DFT results

Q: What does r2SCAN give for tetragonal Ge2C (space group #141)?
A: The calculated density is 5.72 g/cm3, the formation energy with respect to competing phases is 627 meV/atom, the cohesive energy is 4.50 eV/atom and the Fermi-level density of states is 0.09 per eV per atom.

Task: estimate the r2SCAN result for alpha-ThSi2-type lanthanum disilicide (space group #141).
Answer: lowest principal value of ρe-ph at room temperature from the r2SCAN functional 22.04 uOhm cm, maximum-to-minimum directional resistivity ratio from the r²SCAN functional 1.08, phonon-limited electrical resistivity at 77 K from the Ziman formula 2.88 uOhm cm, r2SCAN relative temperature coefficient of the electron-phonon resistivity, d(ln ρ)/dT, at room temperature 0.38 % per K, Drude mean free time of electrons at room temperature from the r2SCAN functional 8.8 fs and ħω_p (r²SCAN) 4.96 eV

Q: What does r2SCAN give for orthorhombic NaCa4(BO3)3 (space group #40)?
A: The calculated density is 3.09 g/cm3, the formation energy with respect to competing phases is 3 meV/atom and the cohesive energy is 6.16 eV/atom.
In the lab, NaCa4(BO3)3 (Ama2) shows a density of 3.056 g/cm³ (polycrystal, X-ray density, powder X-ray diffraction).

Task: estimate the r2SCAN result for B2 TiCo.
Answer: volume per atom 13.3 Å3/atom

Task: estimate the PBEsol result for cubic ZrNbZn4 (space group #216).
Answer: enthalpy of formation -0.24 eV/atom

Task: estimate the r2SCAN result for cubic LiMgNiSb (space group #216).
Answer: computed band-gap energy 0.00 eV

Q: What does r2SCAN+rVV10 give for monoclinic NaTlCO3 (space group #12)?
A: The calculated density is 5.81 g/cm3, the formation energy with respect to competing phases is 16 meV/atom and the cohesive energy is 4.85 eV/atom.

Q: What does r2SCAN give for tetragonal BaMg2PbSn (space group #129)?
A: The electrical resistivity of a square nanowire 8 nm wide at room temperature (r2SCAN) is 44.4 uOhm cm.

Q: What does r2SCAN+rVV10 give for hexagonal carborundum (SiC) (space group #187)?
A: The volume per atom is 10.5 Å3/atom.
As measured, SiC (R3m) has a volume of 10.33 Å³/atom (diffraction).

Q: What does r2SCAN+rVV10 with independent particles and G0W0's gap, at long wavelengths give for In2TaBrF6 (space group P-3)?
A: The Δn(ω→0) in the IPA is 0.079 and the zero-frequency IPA refractive index n(0) is 1.82.

Q: What does r2SCAN give for LaH2S2Cl (space group P21/m)?
A: The calculated density is 3.37 g/cm3, the formation energy with respect to competing phases is -7 meV/atom and the cohesive energy is 4.06 eV/atom.

Task: estimate the r2SCAN result for cubic MgZnGe (space group #216).
Answer: volume per atom 18.5 Å3/atom

Q: What does PBEsol give for hexagonal CaPd2Zn3 (space group #191)?
A: The volume per atom is 16.9 Å3/atom.

Q: What does HSE06 give for monoclinic Tl2Ag2ThTe4 (space group #12)?
A: The computed Eg (direct) is 1.40 eV.

Task: estimate the r2SCAN+rVV10 result for monoclinic Ba4Cd2SbAs3 (space group #8).
Answer: effective hole mass mh* along the direction of largest mass 1.28 m₀, vertical energy spacing from the valence band edge to the next band below 0.13 eV, minimum energy separation to the next conduction band for states near the CBM 0.62 eV, smallest energy separation to the next band among states near the valence band maximum 0.06 eV, average effective mass of the heavier carrier 0.40 m₀ and contrast between electron and hole directions 7.9

Q: What does PBE give for TaZnAl (space group Imma)?
A: The calculated density is 9.92 g/cm3, the formation energy with respect to competing phases is -52 meV/atom, the cohesive energy is 4.47 eV/atom and the Fermi-level density of states is 0.11 per eV per atom.

Task: estimate the HSE06 result for tetragonal Ag2InGaSe4 (space group #82).
Answer: volume per atom 26.7 Å3/atom

Task: estimate the r2SCAN+rVV10 result for monoclinic beryllium carbonate (BeCO3) (space group #9).
Answer: calculated density 2.60 g/cm3, formation energy with respect to competing phases 84 meV/atom and cohesive energy 6.03 eV/atom

Task: estimate the HSE06 result for rhombohedral CdNiBr4 (space group #166).
Answer: computed band-gap energy 3.50 eV

Task: estimate the r2SCAN+rVV10 result for LiLuI3 (space group P6322).
Answer: minimum plasma energy over polarizations 1.14 eV and α_sol (flat surface) 76 %

Task: estimate the r2SCAN result for tetragonal YAgSe2 (space group #113).
Answer: enthalpy of formation -1.44 eV/atom

Q: What does PBEsol with the coupling to phonons give for tetragonal Rh2Pd2Be3Al (space group #123)?
A: The γ is 3.31 mJ/(mol K²).

Q: What does PBE give for orthorhombic Li3B2H (space group #63) (wavelength: 633, thickness: 10)?
A: The minimum plasma energy over polarizations is 0.83 eV, the 633 nm reflectivity is 38 %, the negative of the ratio of the real to the imaginary part of the permittivity at 633 nm is 0.92, the color coordinate L* is 67, the CIELAB a* is 0.00 and the CIELAB b* is 2.

Task: estimate the r2SCAN, for the best-conducting or the mean polarisation result for trigonal CaMg6ZrB4 (space group #156).
Answer: lowest plasmon energy (best-conducting or mean polarization) 6.61 eV